Calculated properties

Co2AlSn2 (P-3m1); MS0; ΔH_f -0.21 eV atom⁻¹
Pt3Rh3Al2 (Pmmm); optB88-vdW (remark: doubtful: it includes the strain energy of another functional's geometry); ΔH_f -0.58 eV atom⁻¹
W5Mo7 (P2/m), +2% biaxial strain in the (001) plane, other dimensions held; EAM (force field); E_strained − E_unstrained 25.45 meV/atom; average in-plane normal stress (+ tensile, − compressive) 12.35 GPa
HfZr5GaSb2 (Amm2), -3% biaxial strain in the (001) plane; AM05; theoretical energy band gap 0.00 eV
fluorite-type lead dioxide, at 3 GPa; DFT-LDA; N(E) within ~0.2 eV of E_F 0.220 states/eV per atom; avg. Fermi velocity v_F 2.275 10⁵ m/s
Ni2AuAl4 (R-3m); DFT (PBEsol); bulk elastic modulus 120 GPa
Sc2Si4O11 (P-1); GW (G0W0 from HSE06); theoretical smallest direct gap 7.696 eV
PbSnSeTe (P4mm), -1.5% uniaxial strain along [001]; PET-MAD-S 1.6 (machine-learned potential); V/N 31.2 Å³ per atom
V6AlGa (Amm2), on the lattice of Ta6AlGa; r2SCAN meta-GGA; optical reflectance for 589 nm light 56.16 %; index of refraction n for 589 nm light 4.068; extinction coefficient κ (λ = 589 nm) 3.382; index of refraction n for 193 nm light 1.109; extinction coefficient κ (λ = 193 nm) 2.429
CdBi2S4 (R-3m); rev-vdW-DF2; CBM effective mass 0.21 m₀
vanadium digermanide (P6222); MGGAC (remark: doubtful: the average over energy may be far from the value at the Fermi level itself, and can even change the other way); N(E) within ~0.2 eV of E_F 0.552 states/eV per atom
Y3Rh2ZnIn3 (P-62m); DFT (PBEsol); ΔH_f -0.67 eV atom⁻¹
Li2InNiF8 (Cmmm), at 3 GPa; HSE06 hybrid DFT; longest Ni–neighbour distance in the first coordination sphere 1.922 angstrom; ΔV/V_0 -4.291 %
Pd8SbP2 (C2/m); PBEsol+DMFT; theoretical energy band gap 0.00 eV
yavapaiite-type SrGeP2O8 (C2/m); HSE06 hybrid DFT; E_onset (α = 10 μm⁻¹) 7.615 eV; optical reflectance for 589 nm light 5.853 %; index of refraction n for 589 nm light 1.638; extinction coefficient κ (λ = 589 nm) 0.000; index of refraction n for 193 nm light 1.802; extinction coefficient κ (λ = 193 nm) 0.000
BaPb2Te3 (P-3m1), +1% biaxial strain in the (0001) plane; GW (G0W0 from HSE06); theoretical smallest direct gap 1.942 eV; median optical transition energy 3.582 eV
Zr2Ni7 (C2/m); DFT (PBEsol); lattice constant a 4.630 angstrom; b 8.111 angstrom; cell parameter along the c axis 6.208 angstrom; mass density 8.791 g/cm^3; ⟨d_NN⟩ 2.433 angstrom; lattice angle β of the conventional cell 106.0 degrees [lab value: a = 4.698 Å (experimental cell quoted from ICSD 2778, on the paper's own axes)]
SnGeO3 (P21/c); r2SCAN+rVV10; ΔH_f -1.64 eV atom⁻¹
Ag3Ba2SrAsSb2 (Amm2); DFT (PBEsol); ΔH_f -0.66 eV atom⁻¹
Hf5Mn4Cu (P4/mmm), -1.2% uniaxial strain along [110]; DFT (PBEsol); net magnetic moment μ 0.19 Bohr magnetons per atom
VCo5Ga6 (Immm), +3% biaxial strain in the (010) plane; r2SCAN meta-GGA; N(E) within ~0.4 eV of E_F 0.477 states/eV per atom; spin polarisation of the electronic states near the Fermi level 10.13 %; max. atomic spin moment m_s 1.795 Bohr magnetons
LiAg2 (Fd-3m); r2SCAN meta-GGA; V/N 19.3 Å³ per atom
PtPd2NiGe4 (Pm); MS2; theoretical energy band gap 0.00 eV
TiSn3S5Te3 (P3m1); r2SCAN+D3(BJ); mass density 5.148 g/cm^3; ⟨d_NN⟩ 2.637 angstrom; lattice constant a 3.743 angstrom; cell parameter along the c axis 25.18 angstrom; average Ti-site bond length (3 nearest neighbors) 2.441 angstrom
Sr2TiPtO6 (P4/mcc); DFT (PBEsol); theoretical energy band gap 0.00 eV
Ba2Ca2Cd2AsPBi2 (Cm); HSE06 hybrid DFT; theoretical smallest direct gap 0.827 eV
Pb3CdSe4 (Amm2), at 1 GPa; rev-vdW-DF2 (remark: doubtful); extinction coefficient κ (λ = 589 nm) 2.289
Fe14CoCd (Cmmm), +1.2% biaxial strain in the (001) plane; r2SCAN meta-GGA; V/N 12.4 Å³ per atom
Cu4Se3 (I41/amd); WC (remark: doubtful: it includes the strain energy of another functional's geometry); ΔH_f 0.11 eV atom⁻¹
Ca2GeS4 (P21/m), +1.2% uniaxial strain along [001]; DFT (PBEsol); E_strained − E_unstrained 0.588 meV/atom; applied uniaxial stress (σ > 0 for tension) 0.803 GPa
Hf2Se3 (C2/m); r2SCAN meta-GGA; ΔH_f -1.43 eV atom⁻¹
AuAg2In2 (I4mm); DFT (PBEsol); ΔH_f -0.05 eV atom⁻¹